Computed values

Formula; Space group; System; Method; Result; observed
Ga4ZnPtHf; P4/mmm, tetragonal; -; r2SCAN; computed energy band gap 0.0 eV; -
eitelite Na2MgC2O6; -; -; r2SCAN+rVV10; computed smallest direct gap 5.39 eV; -
ZnCuPS4; I-4, tetragonal; -; r2SCAN; "calculated density 3.61 g cm⁻³; decomposition energy (negative if stable) 5 meV per atom; cohesion energy 3.43 eV per atom"; -
SrP4O11; C2, monoclinic; -; r2SCAN; "calculated density 2.70 g cm⁻³; cohesion energy 5.35 eV per atom"; -
ScFe2Si2; I4/mmm; compare: elements; PBEsol; "volume calculated with the PBEsol functional 13.53 Å³ per atom; PBEsol formation energy -0.683 eV per atom; PBEsol max. site moment 0.41 μ_B"; ScFe2Si2 (Pbcm): volume = 13.44 Å³/atom (diffraction)
Mn2K3Cl7; I4/mmm, tetragonal; -; r2SCAN+U; "calculated density 2.46 g cm⁻³; decomposition energy (negative if stable) 5 meV per atom"; density = 2.47 g/cm³ (Mn2K3Cl7 type, tetragonal, X-ray density)
Fe3Na7O4S4; P-4, tetragonal; -; r2SCAN; magnetic moment 0.0 μB/atom; -
TcPaCrO6; P312, trigonal; -; r2SCAN+U; "largest atomic magnetic moment 2.39 μ_B; magnetization 0.00 T; min(E_non-FM) − EFM -56 meV per magnetic atom"; -